Formula	Symmetry	System	measured	Functional	Remark	Result
ZrWSe4	P2/m, monoclinic	-	-	vdW-DF3-opt2	-	atomic volume 22.0 Å^3/atom
NiTi	P21/m	-	-	GGA-PBEsol	doubtful: it relaxed to a cell whose proportions differ from the given one's by over 8%; without LO-TO splitting	highest Γ-point phonon frequency 254 cm⁻¹
MnCo	Pm-3m, cubic	-	-	HSE	-	electronic DOS in a window of about ±0.2 eV centered on the Fermi energy 0.824 states/eV per atom; spin polarisation near the Fermi level -70.58 %; largest local magnetic moment (spin contribution) 4.017 μB
ZrPd2Au	I4/mmm	-	-	r²SCAN	-	electronic DOS in a window of about ±0.2 eV centered on the Fermi energy 0.322 states/eV per atom; Fermi velocity averaged over the Fermi surface 6.041 10⁵ m/s; polarization-averaged intraband plasma energy 4.550 eV; bare in-plane plasma frequency ωp,ab 4.651 eV; Drude plasma energy ħω_p along the c axis 4.340 eV; direction-averaged ρλ 15.63 10⁻¹⁶ Ω m²
SeS	P1, triclinic	+3% biaxial strain parallel to (010), zero out-of-plane strain	-	rVV10	doubtful: it relaxed to a cell whose proportions differ from the given one's by over 8%	frequency of the lowest Γ-point optical mode (negative values denote imaginary frequencies) 65.11 cm⁻¹
Al2AsSb	P4/nmm	-	-	GGA-PBEsol	doubtful	electronic DOS in a window of about ±0.2 eV centered on the Fermi energy 0.369 states/eV per atom
β-PbO	Pbcm	-1% biaxial strain in the (100) plane	unstrained PbO (P4/nmm): smallest direct gap 2.84 eV (300 K, optical absorption)	rVV10	-	calculated Eg^dir 2.040 eV
WMoRhCu	Pmmm, orthorhombic	-	-	MACE-MPA-0 (machine-learned potential)	-	shear modulus (VRH average) 75.33 GPa; isotropic Young's modulus in the Voigt–Reuss–Hill (VRH) scheme 207.8 GPa; Poisson's ratio from the Hill-averaged bulk and shear moduli 0.380; longitudinal sound speed in the polycrystalline material 5.495 km s⁻¹; vt (polycrystal) 2.421 km s⁻¹; Debye temperature ΘD from the average sound velocity 334.3 K
Sb3GaSe2S2Te2	Cm, monoclinic	-	-	M05-2X	-	calculated Eg^dir 3.072 eV
HgBr2	P3m1, trigonal	cell parameters taken from CdBr2	-	r²SCAN+rVV10	without LO-TO splitting	highest Γ-point phonon frequency 156 cm⁻¹
Hg2Mg2Se3Te	P-4m2	+1.6% biaxial strain in the (100) plane, other dimensions held	-	LDA	-	elastic strain energy 4.788 meV per atom; mean in-plane normal stress in the tension-positive convention 1.670 GPa
SnPt3Se8	C2/m, monoclinic	-	-	r²SCAN+D3(BJ)	-	atomic volume 22.5 Å^3/atom